First-principles data

Crystal  Symmetry  Case  Method  Remark  Result  expt.
HfSnO4  Cmmm  -  AM05  -  theoretical VBM–CBM gap 2.32 eV  -
Ni3GeSi2  Pm  [001] axis strained uniaxially by -1%  DFT (r2SCAN)  -  cell volume per atom 11.9 Å³/atom  -
Cd2SnSiN4  Pc  sheared by +4.5% between the [010] and [001] axes  DFT (PBE)  -  mh* (harmonic average over directions) 0.404 m0; strain energy per atom 6.267 meV atom⁻¹; shear stress 3.173 GPa  -
SrHgPBr  Pmm2  [001] axis strained uniaxially by +2%  DFT (PBE)  -  largest Sr–ligand distance in the first coordination shell 3.263 angstrom  -
orthorhombic tridymite (silicon dioxide)  C222_1  -  DFT (PBE)  -  lattice constant a 5.047 angstrom; cell parameter along the b axis 8.911 angstrom; c 8.388 angstrom; calculated density 2.116 g/cm3; average nearest-neighbour interatomic distance 1.619 angstrom; shortest Si nearest-neighbour distance 1.614 angstrom  a = 5.034, b = 8.755, c = 8.212 Å (diffraction, on the paper's own axes), density = 2.26 g/cm³ (α-tridymite)
NaCO2  P2_1/c  [010] axis strained uniaxially by +0.5%  WC  doubtful  mh* (harmonic average over directions) 5.657 m0  -
rock-salt PbSe  Fm-3m  started as Pnma  revPBE  doubtful: it includes the strain energy of another functional's geometry  ΔHf -0.52 eV atom⁻¹  formation enthalpy = -102.9 kJ/mol (298 K)
MnBO3  R-3  -  DFT (LDA)  -  max. atomic spin moment ms 4.151 μ_B  -
NbSi7C4Ge4  P3m1  -  DFT (PBEsol)  -  cell volume per atom 14.7 Å³/atom  -
zincblende SiGe  F-43m  +2.4% biaxial strain in (110), no Poisson relaxation  PBE+rVV10L  -  strain energy per atom 14.32 meV atom⁻¹; mean in-plane stress σ∥ (positive = tensile) 4.163 GPa  -
PbZnSeTe  R3m  pressurized to 2 GPa  DFT (PBEsol)  -  DOS near EF (about ±0.2 eV) 0.132 states/eV per atom  -
LaTi2BiO6  Cm  -  DFT (PBEsol)  -  DOS near EF (about ±0.2 eV) 0.217 states/eV per atom  -
Y6ScGaN8  P2/m  -  DFT (PBEsol)  -  shortest N nearest-neighbour distance 2.244 angstrom; largest N–ligand distance in the first coordination shell 2.439 angstrom  -
rock-salt TiN  Fm-3m  -  WC  -  compression modulus 294 GPa  bulk modulus = 318 GPa (rock-salt)
AgBiNb2O6  Pmm2  -  DFT (PBE)  doubtful: the gap is so narrow that the bands may be inverted  mh* (harmonic average over directions) 0.782 m0  -
FeCoPtNi  Pmmm  -1% uniaxial strain along [010]  DFT (PBE)  -  total magnetic moment per atom 1.38 μB per atom  unstrained FeCoPtNi (alloy, Fm-3m): saturation moment per atom = 1.452 μB (50 K, isothermal magnetization)
Mg14AgSb  P-6m2  [0001] axis strained uniaxially by -1%  SevenNet-l3i5 (machine-learned potential)  -  cell volume per atom 22.3 Å³/atom  -
HgAlGaSe4  I-4  -  PET-MAD-S 1.6 (machine-learned potential)  without LO-TO splitting  highest Γ-point phonon frequency 366 1/cm  -
KFe2As2  I4/mmm  ε = -4.5% along [110], all other strain components zero  DFT (PBE)  -  total magnetic moment per atom 0.36 μB per atom  -
thortveitite-type manganese(II) pyrophosphate  -  -  DFT (PBE)  -  theoretical VBM–CBM gap 1.62 eV  -
CrTi2HfN4  Pmmm  -  DFT (PBEsol)  -  DOS near EF (about ±0.2 eV) 0.386 states/eV per atom; degree of spin polarisation around EF -5.43 %; max. atomic spin moment ms 1.782 μ_B  -
Ga2SeS  P-6m2  -  PBE+D4  -  ΔHf -0.62 eV atom⁻¹  -
Hf3ZrO8  P-42m  [001] axis strained uniaxially by -2%  DFT (r2SCAN)  doubtful  mh* (harmonic average over directions) 1.696 m0  -
Ga2AlAsSb2  P3m1  +1.5% biaxial strain in the (0001) plane, other dimensions held  SevenNet-l3i5 (machine-learned potential)  without LO-TO splitting  highest Γ-point phonon frequency 303 1/cm  -
CdS  P63mc  +0.5% biaxial strain in the (10-10) plane  DFT (PBEsol)  -  electron effective mass m* 0.11 m0  unstrained CdS (phase not stated): electron mass = 0.204 m_e (300 K, zincblende and wurtzite not distinguished)
Cs2SiSe3  C2/m  -  DFT (PBEsol)  -  mh* (harmonic average over directions) 1.444 m0  -
In2AlP3  P3m1  -  GW (G0W0@PBE)  -  theoretical VBM–CBM gap 1.90 eV  -
Pb2SnGe  P-4m2  -  MACE-MPA-0 (machine-learned potential)  -  C44 8.98 GPa; isotropic Poisson ratio (VRH) 0.376; longitudinal acoustic velocity (polycrystalline average) 2.359 km s⁻¹; transverse elastic wave velocity in the polycrystal 1.051 km s⁻¹; Debye temperature (elastic) 107.4 K  -
W3GeSi5  Fmm2  +4.5% biaxial strain in (001), no Poisson relaxation  DFT (PBEsol)  -  average nearest-neighbour interatomic distance 2.601 angstrom; shortest Ge nearest-neighbour distance 2.598 angstrom; largest Ge–ligand distance in the first coordination shell 2.763 angstrom  -
NiAs-type FeS  P63/mmc  on the lattice of FeSe  DFT (PBE)  -  DOS near EF (about ±0.2 eV) 1.333 states/eV per atom; degree of spin polarisation around EF -43.15 %; max. atomic spin moment ms 2.835 μ_B  unstrained FeS (NiAs type, P63/mmc): ordered moment = 4 μB (for Fe)
WZrS4  -  sheet, +1% uniaxial strain in its plane, at right angles to a shortest lattice vector  GFN1-xTB (tight binding)  -  strain energy per atom 0.447 meV atom⁻¹; 2D uniaxial stress σ (positive in tension) 0.601 N/m  -
ZnGePSb  I2_12_12_1  -  SevenNet-l3i5 (machine-learned potential)  -  min. optical phonon freq. at Γ (imag. as negative) 62.35 1/cm  -